LaPdAs [F-43m] was studied in GGA-PBEsol, where its ΔHf equals -1.07 eV/atom.

Ag4Pb2S2Te3Se [P1] was studied in r²SCAN, where its cell volume per atom equals 30.4 Å^3/atom.

Within r²SCAN+D3(BJ), RbH2I [Pmmn] (remark: doubtful) is found to have a lattice constant c of 7.896 angstrom.

AuInTe2 [P1] (+1.6% biaxial strain parallel to (001)) was studied in LDA, where its cell volume per atom equals 29.2 Å^3/atom.

Bi2Te3 [R-3c] was studied in optPBE-vdW, where its cell volume per atom equals 39.6 Å^3/atom. When Bi2Te3 (R-3m) is measured, the volume is 33.95 Å³/atom (diffraction).

NiAg5 [Cmmm] was studied in r²SCAN, where its lowest optical phonon frequency at Γ (imaginary shown as negative) equals 93.35 cm⁻¹.

Y2Au2SO3 [Pm] was studied in GGA-PBEsol, where its θD from the mean sound velocity equals 221.3 K.

Within GGA-PBEsol, AlGa3TiO8 [Cm] is found to have a cell volume per atom of 10.9 Å^3/atom.